Simulation summary

Sr2ZnSbP (space group #36), positive charge carriers (holes) | r2SCAN + spin-orbit coupling (remark: The undoped crystal's own electrons and holes change the coefficient by 10 μV/K or more up to 10¹⁸ per cm³ at 600 K and up to 10¹⁹ at 900 K, and the second set's often at heavier doping and lower temperature too. Those values hang on the gap, and on giving electrons and holes the same relaxation time. r2SCAN usually makes a gap too narrow. HSE06 gives these bands a gap of 0.62 eV) | Seebeck coefficient at 600 K and a carrier concentration of 1e+18 cm⁻³: 250 μV/K | Seebeck coefficient at 600 K and a carrier concentration of 1e+19 cm⁻³: 245 μV/K | Seebeck coefficient at 600 K and a carrier concentration of 1e+20 cm⁻³: 96 μV/K
W2MoSe4S2 (space group #156) | r2SCAN+rVV10 and r2SCAN | frequency of the most intense IR-active phonon: 291 cm⁻¹ | maximum IR mode intensity: 90.9 km/mol | ΣI_IR: 134 km/mol | highest infrared-active longitudinal optical mode frequency: 426 cm⁻¹
NiGaCrO4 (space group #91) | r2SCAN+U and HSE06 | ε(0): 9
Sr2PdSn2O8 (space group C2/m) | DFT (r2SCAN) | rms displacement of Sn along the a axis at 298 K: 0.074 Å | r.m.s. amplitude of vibration of tin parallel to the b axis at 298 K: 0.060 Å | √⟨u_c²⟩ of Sn at 298 K: 0.067 Å | rms displacement of O along the a axis at 298 K: 0.084 Å | r.m.s. amplitude of vibration of oxygen parallel to the b axis at 298 K: 0.081 Å | √⟨u_c²⟩ of O at 298 K: 0.085 Å
PtGeS (space group Pca21), holes | r2SCAN + spin-orbit coupling (remark: The undoped crystal's own electrons and holes change the coefficient by 10 μV/K or more up to 10¹⁸ per cm³ at 900 K, and the second set's often at heavier doping and lower temperature too. Those values hang on the gap, and on giving electrons and holes the same relaxation time. r2SCAN usually makes a gap too narrow. HSE06 gives these bands a gap of 1.39 eV) | Seebeck coefficient at 600 K and a carrier concentration of 1e+18 cm⁻³: 674 μV/K | Seebeck coefficient at 600 K and a carrier concentration of 1e+19 cm⁻³: 477 μV/K | Seebeck coefficient at 600 K and a carrier concentration of 1e+20 cm⁻³: 285 μV/K | Seebeck coefficient at 600 K and a carrier concentration of 1e+21 cm⁻³: 118 μV/K
alpha-zinc borate phosphate | DFT (r2SCAN) | volume per atom: 11 A^3/atom [measured: volume 10.90 Å³/atom (diffraction)]
Cu4HfTe4 (space group I-42m) | r2SCAN+rVV10 | phonon contribution to the Helmholtz free energy (T = 50 K): 22 meV atom⁻¹ | phonon contribution to the Helmholtz free energy (T = 100 K): 16 meV atom⁻¹ | phonon contribution to the Helmholtz free energy (T = 200 K): -10 meV atom⁻¹ | phonon contribution to the Helmholtz free energy (T = 298 K): -47 meV atom⁻¹ | phonon contribution to the Helmholtz free energy (T = 600 K): -204 meV atom⁻¹ | phonon contribution to the Helmholtz free energy (T = 1000 K): -473 meV atom⁻¹
RbNaTiO3 (space group C2/c) | DFT (r2SCAN) | upper limit of the phonon spectrum: 863 cm⁻¹ | highest zone-center longitudinal optical phonon frequency: 863 cm⁻¹ | centroid of the phonon DOS: 312 cm⁻¹ | Debye temp. (from avg. phonon frequency): 599 K | widest phononic band gap: 95 cm⁻¹ | zero-point energy correction: 58.1 meV atom⁻¹
TiP2O7 (space group Pa-3) | DFT (r2SCAN) | highest infrared-active longitudinal optical mode frequency: 1285 cm⁻¹
Pr4O4(PO4)Cl (space group #31) | DFT (r2SCAN) (remark: signs depend on the cell's orientation) | second-harmonic generation coefficient d31: 1.13 pm/V | second-harmonic generation coefficient d33: -0.92 pm/V | second-harmonic generation coefficient d32: -0.09 pm/V
PrAu2Si2 (space group #139) | DFT (r2SCAN) | praseodymium phonon band centre: 105 cm⁻¹ | gold phonon band centre: 73 cm⁻¹ | silicon phonon band centre: 275 cm⁻¹
SrP (space group P-62m) | r2SCAN + spin-orbit coupling (remark: The undoped crystal's own electrons and holes change the coefficient by 10 μV/K or more up to 10¹⁹ per cm³ at 900 K, and the second set's often at heavier doping and lower temperature too. Those values hang on the gap, and on giving electrons and holes the same relaxation time. r2SCAN usually makes a gap too narrow. HSE06 gives these bands a gap of 1.12 eV) | undoped conductivity σ along lattice vector a divided by scattering time τ at 600 K: 0.0017 ×10¹⁸ per Ω m s | undoped conductivity σ along lattice vector a divided by scattering time τ at 900 K: 0.034 ×10¹⁸ per Ω m s | intrinsic c-axis conductivity normalised by the relaxation time τ at 600 K: 0.0086 ×10¹⁸ per Ω m s | intrinsic c-axis conductivity normalised by the relaxation time τ at 900 K: 0.18 ×10¹⁸ per Ω m s
AgGaOS (space group #14) | DFT (r2SCAN) | minimum Ga–O interatomic distance: 1.86 Å | minimum Ga–S interatomic distance: 2.21 Å | minimum Ag–S interatomic distance: 2.46 Å
ZnRhF6 (space group R-3) | PBEsol+U | ε_inf: 3.47 | ionic permittivity: 3.53 | index of refraction (n): 1.86 | double refraction: 0.077 | normal-incidence reflectance below the band gap: 0.091 | electronic contribution to the polarizability: 10.7 Å³ per formula unit
AgBi2RuO8 (space group #65), at 600 kelvin | DFT (r2SCAN) | upper cut-off frequency enclosing 50% of the integrated spectral thermal conductivity κ(ω): 59 cm⁻¹ | upper cut-off frequency enclosing 90% of the integrated spectral thermal conductivity κ(ω): 164 cm⁻¹
ZnBeGe2N4 (space group #82), mobile electrons | HSE06 + spin-orbit coupling | Seebeck coefficient at 900 K and a carrier concentration of 1e+18 cm⁻³: -473 μV/K | Seebeck coefficient at 900 K and a carrier concentration of 1e+19 cm⁻³: -278 μV/K | Seebeck coefficient at 900 K and a carrier concentration of 1e+20 cm⁻³: -112 μV/K